Calculated properties

trigonal La3GeS2 [#164] / r2SCAN+SOC (remark: doubtful: it includes the strain energy of another functional's geometry) / formation energy -2.0 eV/atom
monoclinic Ca2VO3 [#12] / r2SCAN / theoretical widest gap near the Fermi level 1.528 eV / theoretical gap between filled and empty levels 1.528 eV
orthorhombic Sn8Si4Ge11N [#38] / HSE12 / density of states within about 0.4 eV of the Fermi level 0.123 states/eV per atom
La2Rh2Pd, film, in (100) orientation,, about 9 Å thick (on the ordered crystal's own axes), with Lu for the outermost La / r2SCAN / work function 3.7 eV
tetragonal CaIr2Sn2 [#129], (110) facet, 8.7 Å film / HSE06 / theoretical band gap 0.0 eV
tetragonal MgAgCu2 [#119], (100) facet, 3.8 Å film / LDA / theoretical band gap 0.0 eV
triclinic RuPtNi2Si8 [#2], Co_Ni, 1 in 6 / PBEsol / substitution energy -0.5 eV
hexagonal UAuSn [#194], (11-20) facet, 10.0 Å film / PBEsol / theoretical band gap 0.0 eV; vs measured: bulk UAuSn (CaIn2 type, P63/mmc): band gap = 0 eV (metallic, no gap)
cubic V2MoCo [#225], neutral Vac_Co, 32-atom cell / r2SCAN / density of states within about 0.4 eV of the Fermi level 0.832 states/eV per atom / spin polarisation near the Fermi level 31.67 % / net spin moment of the cell 6.191 μB / largest spin moment on one atom 1.388 μB
Hf4ZrS8Te2 [P3m1], neutral Zr-on-Hf antisite (site 4 of 4), 45-atom cell / HSE06+D3(BJ) (remark: doubtful) / density of states within about 0.4 eV of the Fermi level 0.173 states/eV per atom
BaCoGe [P4/nmm], (101) surface, 14.8 Å film / PBEsol / mean distance to the nearest neighbour 2.569 Å / distance between the film's outermost nuclei 13.70 Å / shortest distance between two atoms 2.257 Å
Rb5AuO2Te [P4/mmm] / PBEsol (remark: doubtful) / hole mass (harmonic mean over directions) 1.971 m_e
tetragonal RbIn4I5 [#87], (110) facet, 7.7 Å film / r2SCAN / electron affinity 2.6 eV
monoclinic PdNb2S6 [#12] / rev-vdW-DF2 / formation energy -1.0 eV/atom
Sr2Ag [I4/mcm], (101) surface, 7.9 Å film / r2SCAN+SOC / density of states within about 0.2 eV of the Fermi level 0.717 states/eV per atom
orthorhombic Ca3Pt3Ni2PdGe6 [#22] / MACE-MPA-0 (machine-learned potential) / bulk modulus 87 GPa
SrTa4O11 [P6322], Y substituting for Ta (site 1 of 2), 1 in 8 / PBEsol / theoretical widest gap near the Fermi level 3.726 eV / theoretical gap between filled and empty levels 0.000 eV
FrCrSe2 [R-3m], (11-20) surface, 3.9 Å film / optB86b-vdW+U (remark: doubtful: it includes the strain energy of another functional's geometry) / surface energy 0.4 J/m2
monoclinic Ga5AlAsSb5 [#6], B_Ga (site 5 of 5), 1 in 20 / SCAN+rVV10 (remark: doubtful: it includes the strain energy of another functional's geometry) / substitution energy 2.1 eV
tetragonal Ti2In5 [#127], Hg_In (site 1 of 2), 1 in 20 / r2SCAN+SOC / density of states within about 0.4 eV of the Fermi level 0.659 states/eV per atom
CrPt5, (010) film, about 12 Å thick / mBEEF / net magnetic moment 0.5 μB/atom
lacunar spinel V4GeSe8 [F-43m] / PET-OMat-S (machine-learned potential) / volume 21 Å³/atom
Zr3AlN, film, in (110) orientation,, about 10 Å thick, with In for the outermost Al / PBEsol / work function 3.4 eV
monoclinic Ba2PdPH [#11], (010) facet, 6.6 Å film / r2SCAN / surface energy 0.6 J/m2
tetragonal MnPtNi2 [#123] / r2SCAN / density of states within about 0.4 eV of the Fermi level 0.665 states/eV per atom / spin polarisation near the Fermi level -23.97 % / largest spin moment on one atom 3.792 μB
Cd3S2Te [Cm], neutral Te vacancy (site 2 of 2), 36-atom cell / HISS (remark: doubtful: the step to a band edge, which was taken from another method's bands, may not hold here) / theoretical widest gap near the Fermi level 2.052 eV / theoretical gap between filled and empty levels 2.052 eV
trigonal KCdSbCl6 [#149], (11-20) facet, 13.7 Å film / r2SCAN / ionization energy 6.9 eV
tetragonal FePdP [#129] / r2SCAN+rVV10 / formation energy -0.4 eV/atom
orthorhombic YTaN2O [#62], (001) facet, 11.0 Å film / PBEsol / theoretical band gap 1.8 eV; vs measured: bulk YTaN2O (alloy, Pnma): band gap = 2.1 eV (diffuse reflectance)
orthorhombic Ti2WMoS8 [#25], neutral V_S (next to 2 Ti and 1 W), 24-atom cell / HSEsol / density of states within about 0.4 eV of the Fermi level 0.263 states/eV per atom
Y2H2ClI3 [P3m1], Br substituting for Cl, 1 in 4 / PET-OMat-S+D3(BJ) (machine-learned potential) / substitution energy 0.5 eV
B20 PtAl, Sb_Pt, 1 in 16 / r2SCAN / lattice constant a 4.927 Å / mean distance from the doped site to its 7 nearest neighbours 2.828 Å / change in volume per atom 3.024 %